Within r²SCAN, Ni9Ge4B2(321) [I-42m] (no spin) is found to have a surface energy of 1.61 J/m².
LiCu2PS4 [Pmn21] was studied in r²SCAN, where its total magnetic moment per atom equals 0.00 μB/atom.
When Gd2Ti2O7 (Fd-3m) is measured, the formation enthalpy is -3823 kJ/mol, or -3.602 eV/atom (high-temperature oxide melt solution calorimetry). Gd2Ti2O7 [Fd-3m] was studied in HSE, where its formation energy equals -3.44 eV atom⁻¹.
LaRh2Sn [P63/mmc] was studied in r²SCAN, where its volume per atom equals 21.1 Å³/atom.
Within r²SCAN, AlIrO4 [P21/c] is found to have a formation energy of -1.87 eV atom⁻¹.
ordered BaHf0.25Ti0.75O3 [I4mm] was studied in HSE, where its calculated E_g (with SOC) equals 3.63 eV, its density equals 6.69 g cm⁻³ and its signed distance to the hull of all other phases (positive above) equals 8 meV/atom.
Within r²SCAN, Zr6CoGa2 [P-62m] is found to have a density of 6.94 g cm⁻³, a signed distance to the hull of all other phases (positive above) of 11 meV/atom, an E_coh per atom of 5.36 eV atom⁻¹ and a density of states at the Fermi level of 0.95 per eV per atom.
Within G₀W₀@r²SCAN, YHfF7 [P21] is found to have a calculated minimum direct gap minus fundamental gap from G0W0, excluding exciton binding of 0.04 eV.